According to HSE06, Ru2Co2Cu2AlGa [P4mm, No. 99] has a calculated bandgap energy of 0.00 eV. According to PBEsol0, β-InSe (-1% (0001) biaxial strain) has a calculated bandgap energy of 1.87 eV. In the lab, unstrained InSe (P63/mmc) shows a band gap of 1.28 eV. According to PBEsol, K2TaBr6 [Fm-3m, No. 225] (uniaxially strained by -1.2% along [110]) has a calculated bandgap energy of 0.00 eV. According to HISS, SnGe3C6 [R3m, No. 160] has a calculated bandgap energy of 0.00 eV. According to B1WC, Cu2ZnSiS3Te [Cm] (Cm order with 50% unlike pairs) has a calculated bandgap energy of 1.85 eV. At the HSE06 level, HfMoW2O10 [Cm, No. 8] shows a calculated bandgap energy of 0.00 eV. At the HSE06 level, TiCr2S6 [C2/m, No. 12] (uniaxial strain ∥ [010]: +1.5%, transverse dimensions constant) shows a calculated bandgap energy of 0.00 eV. According to r2SCAN, Ta5C6 [Cmmm, No. 65] (constrained to the Ta5B6 lattice) has a calculated bandgap energy of 0.00 eV. At the PBEsol level, MgCdZn4O6 [P3, No. 143] (-1.5% (0001) biaxial strain) shows a calculated bandgap energy of 0.81 eV. According to r2SCAN, InSb [Cmcm, No. 63] (at a pressure of 4 GPa) has a calculated bandgap energy of 0.00 eV. When InSb (sphalerite, F-43m) at ambient pressure is measured, the band gap is 0.17 eV (300 K, direct). According to BEEF-vdW, UPS [P4/nmm, No. 129] has a calculated bandgap energy of 0.00 eV. When it is measured, the band gap is 0 eV (metallic, no gap). At the r2SCAN level, Gd3Pd3AlGa2 [Amm2, No. 38] (constrained to the Gd3Ni3AlGa2 lattice) shows a calculated bandgap energy of 0.00 eV.